Calculated properties

TiSiO4 (#5), (001) biaxial strain, ε = +1% by DFT (PBE) => lattice parameter a 5.700 Å, b 9.873 Å, lattice constant c 9.068 Å, ρ 1.822 g/cm3, average nearest-neighbour interatomic distance 1.684 Å, minimum first-shell distance around Ti 1.814 Å
quartz-type BPO4 by DFT-LDA => lattice parameter a 4.437 Å, lattice constant c 9.884 Å, ρ 3.127 g/cm3, average nearest-neighbour interatomic distance 1.466 Å; vs measured: a = 4.46, c = 9.9 Å (diffraction), density = 3.069 g/cm³ (high-pressure trigonal, quartz form, X-ray density)
MgZn3Te4 (#38) by DFT (r2SCAN) => lattice parameter a 4.379 Å, b 8.772 Å, lattice constant c 12.43 Å, ρ 5.086 g/cm3, average nearest-neighbour interatomic distance 2.666 Å, minimum first-shell distance around Zn 2.640 Å
ZnSe (#160) by DFT (PBEsol) => lattice parameter a 3.985 Å, lattice constant c 58.68 Å, ρ 5.348 g/cm3, average nearest-neighbour interatomic distance 2.441 Å, minimum first-shell distance around Se 2.440 Å, longest Se–X distance (X = first-shell neighbor) 2.447 Å; vs measured: ZnSe (cubic, F-43m): density = 5.266 g/cm³ (300 K)
Hf3Mo3C2N4 (#164) by DFT (r2SCAN) => lattice parameter a 3.073 Å, lattice constant c 16.73 Å, ρ 10.96 g/cm3, average nearest-neighbour interatomic distance 2.242 Å
Mo4As3P (C2), +1% biaxial strain in the (100) plane by DFT-LDA => lattice parameter a 4.609 Å, b 11.46 Å, lattice constant c 4.681 Å, ρ 8.590 g/cm3, average nearest-neighbour interatomic distance 2.478 Å, minimum first-shell distance around Mo 2.464 Å
In4GaP2As3 (#160) by DFT (PBEsol) => lattice parameter a 4.185 Å, lattice constant c 51.39 Å, ρ 5.214 g/cm3, average nearest-neighbour interatomic distance 2.542 Å, minimum first-shell distance around P 2.503 Å, longest P–X distance (X = first-shell neighbor) 2.557 Å
Ta3VN4O4 (#8), uniaxially strained by +3% along [010] by DFT (r2SCAN) => lattice parameter a 12.72 Å, b 3.972 Å, lattice constant c 6.544 Å, ρ 7.500 g/cm3, average nearest-neighbour interatomic distance 1.902 Å, minimum first-shell distance around Ta 1.863 Å
Ag2MnO3 (#36) by PBE+U => lattice parameter a 10.12 Å, b 6.221 Å, lattice constant c 5.677 Å
TiMoN2 (#187), uniaxially strained by +2.4% along [1-100] by DFT (PBE) => lattice parameter a 2.941 Å, lattice constant c 5.380 Å, ρ 7.193 g/cm3, average nearest-neighbour interatomic distance 2.143 Å, minimum first-shell distance around N 2.137 Å, longest N–X distance (X = first-shell neighbor) 2.172 Å
W2O5 (#65), (001) biaxial strain, ε = -0.5% by rev-vdW-DF2 => lattice parameter a 3.932 Å, b 12.08 Å, lattice constant c 3.809 Å, ρ 8.215 g/cm3, average nearest-neighbour interatomic distance 1.909 Å, minimum first-shell distance around O 1.871 Å
HfZrSi2 (#11), (001) biaxial strain, ε = -0.5% by DFT (PBE) => lattice parameter a 5.259 Å, b 3.781 Å, lattice constant c 6.989 Å, ρ 7.787 g/cm3, average nearest-neighbour interatomic distance 2.595 Å, minimum first-shell distance around Zr 2.724 Å